At the DFT (PBEsol) level, L21 Co2FeIn ((001) biaxial strain, ε = +1.5%) shows a mass per unit volume of 9.316 g cm⁻³, an average nearest-neighbor distance ⟨dNN⟩ of 2.557 Å, a min. In–1NN distance of 2.557 Å, a maximum first-shell bond length around indium of 2.557 Å and an out-of-plane strain normal to (001) of -1.905 %.
According to DFT (LDA), MoO12Te3 (space group Cmmm) has a ΔHf of -1.36 eV atom⁻¹.
According to DFT (PBE), Pd3Pt2RuSi3 (space group Pm) (uniaxially strained by -0.75% along [100]) has an average DOS within approximately ±0.2 eV of the Fermi level of 0.407 states/eV per atom.
According to HSE03, As2Mn2Sr (space group P-3m1) (FM) has a theoretical Eg of 0.00 eV.
According to DFT (PBEsol), TiCoNi2Al2 (space group Amm2) has a ΔHf of -0.45 eV atom⁻¹.
According to RPBE, O2Ti (space group P42/nmc) (pressurized to 2 GPa) has a theoretical Eg of 2.51 eV. In experiments on O2Ti (anatase, I41/amd) at ambient pressure, the band gap is 3.2 eV.
According to DFT (LDA), rock-salt NSc (space group Fm-3m) has a Voigt-Reuss-Hill Poisson ratio ν_VRH of 0.192, a longitudinal wave velocity of the polycrystalline aggregate of 10.16 km/s, an isotropic aggregate VS of 6.268 km/s and a Debye temperature from elastic wave velocities of 931.1 K. When it is measured, the Debye temperature is 721 K.
According to DFT (r2SCAN), hedenbergite (CaFeO6Si2) (uniaxially strained by -0.75% along [001]) has a net magnetic moment μ of 0.40 μ_B/atom.
According to DFT (r2SCAN), PdInSi (space group I4mm) (on the lattice of AuInSi) has an average DOS within approximately ±0.2 eV of the Fermi level of 0.454 states/eV per atom and an average electron speed at the Fermi level of 8.832 10⁵ m/s.
At the DFT (PBEsol) level, ordered In0.5Ga0.5N (space group Cm) (uniaxially strained by +1.5% along [001]) shows a maximum first-shell bond length around nitrogen of 2.186 Å and an average Poisson strain of -0.349 %.
At the DFT (PBE) level, AsZr (space group Fm-3m) shows an average DOS within approximately ±0.2 eV of the Fermi level of 0.521 states/eV per atom, an average electron speed at the Fermi level of 7.109 10⁵ m/s and an energy relative to the P63/mmc phase of 69.94 meV/atom.
According to DFT (PBE), ordered Zn0.5Hg0.5S0.75Se0.25 (space group Pmm2) (uniaxially strained by -1.6% along [100]) has a strain energy of 1.302 meV/atom and a uniaxial stress σ (positive in tension) of -0.987 GPa.
According to DFT (PBE), ordered Cd0.5Zn0.5Te (space group P3m1) (+1% biaxial strain in (0001), no Poisson relaxation) (remark: without LO-TO splitting) has a highest-frequency Γ mode without LO–TO splitting of 161 cm^-1.
At the rev-vdW-DF2 level, GeO4Pt3 (space group Cm) (in the unit cell of Sn3GeO4) shows an average nearest-neighbor distance ⟨dNN⟩ of 2.023 Å and a Pt-site bond length averaged over the 4 nearest neighbours of 2.032 Å.
According to DFT (LDA), ordered PdGe0.5Si0.5 (space group P21) has an average DOS within approximately ±0.2 eV of the Fermi level of 0.302 states/eV per atom.
At the HSE06@PBE level, orthorhombic Cl2Pb (uniaxially strained by -1.6% along [100]) shows a theoretical lowest direct band-gap energy E_dir of 4.998 eV. When Cl2Pb (Pnma) is measured, the band gap is 4.86 eV (probably a direct gap, at an unstated temperature, from optical spectra, on microcrystals embedded in NaCl).